Calculated properties

| crystal | symmetry | measured | method | remark | result |
|---|---|---|---|---|---|
| K₂Ti(BO₃)₂ | R3̄m | - | HSE | - | theoretical minimum direct band gap 3.67 eV; ρ_calc 3.07 g/cm³; energy relative to the most stable decomposition products 23 meV/atom |
| beta-AuSe | C2/m | - | HSE | - | theoretical minimum direct band gap 1.33 eV |
| BPS₄ | I222 | BPS4 (alloy, Ibam): band gap 3.3 eV (UV-vis-NIR spectroscopy) | HSE | - | theoretical minimum direct band gap 3.27 eV |
| LiSr₂(BO₃)F₂ | P4̄2₁m | - | r²SCAN | - | theoretical minimum direct band gap 4.71 eV |
| calcium holmium tantalum oxide (Ca₂HoTaO₆) | P2₁/c | - | HSE | 4f levels left out | theoretical minimum direct band gap 5.73 eV |
| Bi₂AlSe₂BrCl₄ | P1̄ | - | HSE | - | theoretical minimum direct band gap 2.33 eV |
| AuSc₂GeTe₅ | P2/m | - | HSE | - | theoretical minimum direct band gap 0.91 eV |
| potassium scandium molybdenum oxide (KScMo₂O₈) | P3̄m1 | - | HSE | - | theoretical minimum direct band gap 5.19 eV |
| lutetium scandium tungsten nitride (LuScW₂N₆) | Pc | - | r²SCAN | - | theoretical minimum direct band gap 1.67 eV; theoretical E_gap with SO coupling 1.61 eV |
| magnesium gallium chloride (MgGaCl₃) | R3c | - | HSE | - | theoretical minimum direct band gap 4.98 eV |
| lanthanum zinc oxide (La₂ZnO₄) | Cmce | - | HSE | - | theoretical minimum direct band gap 3.28 eV |
| Ge₂BrCl₃ | P2₁/m | - | HSE | - | theoretical minimum direct band gap 3.52 eV |
| Li₄MnOF₄ | I4/mmm | - | r²SCAN | - | theoretical minimum direct band gap 2.22 eV |
| cesium lithium molybdenum oxide (CsLiMoO₄) | I4̄ | CsLiMoO4 (F-43m): optical gap 4.2 eV (single crystal, optical absorption edge) | r2SCAN+rVV10 | - | theoretical minimum direct band gap 5.02 eV |
| sodium actinium sulfide (NaAcS₂) | R3̄m | - | HSE | - | theoretical minimum direct band gap 4.02 eV |
| lithium magnesium silicide (Li₂Mg₃Si₂) | R3m | - | HSE | - | theoretical minimum direct band gap 1.16 eV |
| LuBO₃ | R3 | - | HSE | - | theoretical minimum direct band gap 6.01 eV |
| rubidium ytterbium bromide (RbYbBr₃) | Pnma | - | HSE | - | theoretical minimum direct band gap 3.00 eV |
| Cs₂AgInCl₆ double perovskite | Fm3̄m | - | HSE | - | theoretical minimum direct band gap 2.37 eV |
| ScFe2P | Fm-3m | - | HSE | - | theoretical minimum direct band gap 1.68 eV |
| B₂P₂O₇F₂ | P2₁2₁2 | - | r²SCAN | - | theoretical minimum direct band gap 6.83 eV |
| bismuth aluminum oxide (BiAlO₃) | R3m | - | HSE | - | theoretical minimum direct band gap 4.16 eV |
| cesium lead fluoride (Cs₃Pb₂F₇) | Pc | - | HSE | - | theoretical minimum direct band gap 4.97 eV |
| cubic GeTe | - | - | optB86b-vdW | - | theoretical minimum direct band gap 0.31 eV |